[r²SCAN] MgN2 (I4/mmm) (remark: without LO-TO splitting): top zone-centre optical mode = 1533 cm-1
[GFN1-xTB (tight binding)] nevskite (BiSe) (P-3m1), +1.5% biaxial strain in the (0001) plane, other dimensions held: E(ε) − E(0) = 4.962 meV atom⁻¹, mean in-plane stress (negative in compression) = 1.880 GPa
[DFT-LDA] C3Si (P-4m2): E_f = 0.43 eV atom⁻¹
[MACE-MPA-0 (machine-learned potential)] NaLiMn2S4 (Pm), -3% biaxial strain in the (001) plane: E(ε) − E(0) = 8.573 meV atom⁻¹, mean in-plane stress (negative in compression) = -2.067 GPa
[MEAM (force field)] wurtzite aluminum nitride (P63mc), +2% uniaxial strain along [0001] (remark: without LO-TO splitting): top zone-centre optical mode = 796 cm-1; vs expt.: AlN (F-43m): highest zone-centre phonon = 646 cm⁻¹ (film, infrared spectroscopic ellipsometry)
[GGA-PBEsol] B2 tin antimonide (remark: doubtful): mean Fermi velocity ⟨v_F⟩ = 12.23 10⁵ m/s
[r²SCAN] Li2SbNbO6 (R-3): compression modulus = 157 GPa
[r²SCAN] O4PV (Cmmm), on the lattice of PNbO4: density of states N(E) averaged over approximately E_F ± 0.2 eV = 0.173 states/eV per atom, DOS spin polarization near E_F = 73.61 %, highest spin magnetic moment among all atomic sites = 1.506 Bohr magnetons; vs expt.: O4PV (Cmcm): ordered moment = 0.8 μB (for V, at 2 K, by neutron diffraction, on a powder)
[HSE] ordered Al1.75Ga0.25NP (Pm), +4.5% shear strain between [010] and [001] (remark: doubtful: the step to a band edge, which was taken from another method's bands, may not hold here): theoretical E_gap = 0.34 eV
[PBE+D3(BJ)] wurtzite cuprous chloride, +2% uniaxial strain along [1-100], other dimensions held (remark: without LO-TO splitting): top zone-centre optical mode = 259 cm-1; vs expt.: unstrained CuCl (F-43m): highest zone-centre phonon = 173 cm⁻¹ (single crystal, 80 K, Raman)
[GGA-PBEsol] hcp ruthenium metal (P63/mmc), +2.25% shear strain between [0001] and [1-100]: min. optical phonon freq. at Γ (imag. as negative) = 199.4 cm-1
[PET-OMat-S (machine-learned potential)] PbZnS2 (R3m): cell volume per atom = 27.1 Å³ per atom
[DFT-LDA] AsB2Ga2N3 (Pmm2), at 8 GPa: cell volume per atom = 11.6 Å³ per atom
[GGA-PBEsol] HfSnO4 (Cmmm) (remark: doubtful: it includes the strain energy of another functional's geometry): E_f = -2.69 eV atom⁻¹
[r²SCAN] InPbSi (P63/mmc), at 1.5 GPa: cell volume per atom = 24.0 Å³ per atom
[DFT-LDA] rocksalt yttrium monoselenide: cell volume per atom = 22.3 Å³ per atom; vs expt.: volume = 23.19 Å³/atom (diffraction)
[MACE-MPA-0 (machine-learned potential)] AuBaBi (P63/mmc), on the lattice of BaAgBi: compression modulus = 34 GPa
[r²SCAN] GeSb2Te4, sheet (remark: doubtful): electron affinity = 4.60 eV
[GGA-PBE] AlGaN3Sc (C2/c): directionally averaged hole effective mass (harmonic mean) = 0.520 m0, shear modulus (VRH average) = 133.6 GPa, isotropic Young's modulus in the Voigt–Reuss–Hill (VRH) scheme = 330.3 GPa
[GGA-PBE] defect chalcopyrite cadmium indium telluride (I-4) (remark: doubtful): total (electronic + ionic) dielectric constant = 13.2
[GGA-PBEsol] ordered Ga0.5Al0.5BN2 (Cm), +2.4% biaxial strain in the (001) plane, other dimensions held: directionally averaged hole effective mass (harmonic mean) = 0.657 m0, E(ε) − E(0) = 16.55 meV atom⁻¹, mean in-plane stress (negative in compression) = 12.99 GPa
[r²SCAN] LaNO2Zr (Pmma): distance from lanthanum to the furthest atom in its first coordination sphere = 2.412 Å
[r²SCAN] InSb (P4/mmm): density of states N(E) averaged over approximately E_F ± 0.2 eV = 0.511 states/eV per atom, mean Fermi velocity ⟨v_F⟩ = 10.97 10⁵ m/s
[HSE03] Cu2CdSnO4 (C2/m), +1% biaxial strain in the (001) plane: theoretical direct gap E_g,dir = 1.505 eV
[r²SCAN] AlLuO6Sc2 (P-6m2), at 3 GPa: relative volume change = -1.612 %
[PBE+D3] As2Se3, sheet, +1.6% biaxial strain in its plane: E(ε) − E(0) = 1.797 meV atom⁻¹, mean normal membrane stress (tension positive) = 0.435 N/m
[DFT-LDA] ordered Hf0.5Ti0.5Ge (Cmmm): cell volume per atom = 16.4 Å³ per atom
[PET-OMAD-S (machine-learned potential)] MoTa3 (P4/mmm), -2.25% biaxial strain in the (001) plane (remark: without LO-TO splitting): top zone-centre optical mode = 219 cm-1
[LAK] wurtzite Si0.5Ge0.5, +2.4% biaxial strain in the (11-20) plane: E(ε) − E(0) = 14.39 meV atom⁻¹, mean in-plane stress (negative in compression) = 4.247 GPa
[LDA (VWN)] Co2Si2Zr (I4/mmm), -3% biaxial strain in the (110) plane: density of states N(E) averaged over approximately E_F ± 0.2 eV = 0.593 states/eV per atom
[revPBE] ordered LiTa0.5Nb0.5O3 (R-3), +0.5% uniaxial strain along [11-20] (remark: doubtful): directionally averaged hole effective mass (harmonic mean) = 1.756 m0
[r²SCAN] TiO2 (P6222): min. optical phonon freq. at Γ (imag. as negative) = -33.00 cm-1, mean clamped-ion dielectric constant = 3.391, orientationally averaged refractive index in the long-wavelength limit = 1.841, birefringence Δn (n_e − n_o) = 0.032; vs expt.: TiO2 (anatase, I41/amd): refractive index = 2.534 (single crystal, at 589 nm, mean of principal indices); TiO2 (phase not stated): size of the birefringence = 0.287 (single crystal); TiO2 (rutile, P42/mnm): electronic permittivity = 7.37 (weighted mean over directions)